Simulation summary

GW (G₀W₀@r²SCAN) gives Bi3SbSe2Te4 [No. 6] a calculated band gap of 0.6 eV.
DFT-PBEsol gives PtNi7 [No. 65] (ε_biax = +0.8% in the (001) plane) a calculated band gap of 0.0 eV.
HSE12 predicts that Mg3Pd4Ga2 [P-3m1] (+2.4% biaxial strain in the (0001) plane, other dimensions held) has a calculated band gap of 0.0 eV.
HSE03 predicts that RuWO5 [No. 38] has a calculated band gap of 0.0 eV.
hybrid DFT (HSE06) predicts that YPS [No. 227] has a calculated band gap of 6.7 eV.
DFT-PBEsol predicts that LaAlF6 [Fm-3m] (+2% uniaxial strain along [110]) has a calculated band gap of 6.7 eV.
DFT (LDA) predicts that AgSbH6 [P4/mmm] (P4/mmm order with 67% unlike pairs) has a calculated band gap of 0.0 eV.
HSE12 gives BaGeAs2O8 [C2/m] a calculated band gap of 5.5 eV.
hybrid DFT (HSE06) gives triberyllium dinitride [No. 194] (ε_biax = +1.5% in the (0001) plane) a calculated band gap of 4.7 eV. When Be3N2 (Ia-3) is measured, the band gap is 3.8 eV (film, ellipsometry).
hybrid DFT (HSE06) predicts that Ga3NAs2 [I-4m2] (-0.8% biaxial strain in the (001) plane) has a calculated band gap of 0.2 eV.
WC gives CaK2Se2 [P-3m1] a calculated band gap of 2.0 eV.
HSEsol predicts that Ag2CoSnS4 [No. 82] has a calculated band gap of 1.8 eV.
HSE06@PBE predicts that MgZnO2 [No. 8] (ε_biax = -0.8% in the (001) plane) has a calculated band gap of 3.7 eV. In experiments on Mg0.5Zn0.5O (alloy), the band gap is 4.5 eV (film).
DFT-PBEsol predicts that Cd2ZnO2Cl2 [No. 12] has a calculated band gap of 1.5 eV.
hybrid DFT (HSE06) predicts that Zn7S3Te4 [No. 160] has a calculated band gap of 1.3 eV.
hybrid DFT (HSE06) predicts that Ba2InBiO6 [Fm-3m] has a calculated band gap of 0.8 eV.
BEEF-vdW gives TaV5Rh2 [No. 115] (ε_biax = +1% in the (001) plane) a calculated band gap of 0.0 eV.
DFT-PBEsol gives Ta5CoRu5Pt [No. 44] (under +6.75% shear between [010] and [001]) a calculated band gap of 0.0 eV.
hybrid DFT (HSE06) gives Cd4Pd2GaAl [No. 187] (keeping the Mg4Pd2GaAl lattice) a calculated band gap of 0.0 eV.
HSE06+D3(BJ) predicts that CN6O [Pnma] (at 4 GPa) has a calculated band gap of 4.6 eV.
r²SCAN+rVV10 predicts that GePb5C5Sn [Pmm2] has a calculated band gap of 0.0 eV.
hybrid DFT (HSE06) gives Si7C5Ge2 [No. 160] (at a pressure of 1 GPa) a calculated band gap of 0.0 eV.
DFT (LDA) predicts that TaPt2S3Se3 [No. 156] has a calculated band gap of 0.0 eV.
DFT (r2SCAN) predicts that Hf4Ge3Sn [No. 35] has a calculated band gap of 0.0 eV.
hybrid DFT (HSE06) gives manganese(II) molybdate [No. 15] (remark: not the ground state) a calculated band gap of 2.0 eV.
DFT (r2SCAN) gives Ta2Mn3Al [P4/mmm] (-1.2% biaxial strain in the (110) plane) a calculated band gap of 0.0 eV.
HSEsol gives krypton [No. 194] (at a pressure of 4 GPa) a calculated band gap of 8.8 eV. When Kr (solid, Fm-3m) at ambient pressure is measured, the band gap is 11.7 eV (from Wannier series limit, n=2 and 3 lines, optical exciton series).
hybrid DFT (HSE06) gives In2SnN [No. 194] a calculated band gap of 0.0 eV.
HSEsol predicts that La4NiO8 [No. 65] (uniaxial strain ε = +1% along [001]) has a calculated band gap of 2.0 eV.
hybrid DFT (HSE06) gives CrRuP [No. 62] a calculated band gap of 0.3 eV.
hybrid DFT (HSE06) predicts that LiBa2CuAs2 [No. 187] has a calculated band gap of 1.1 eV.
TASK predicts that Nb2SnSSe5 [P3m1] has a calculated band gap of 0.0 eV.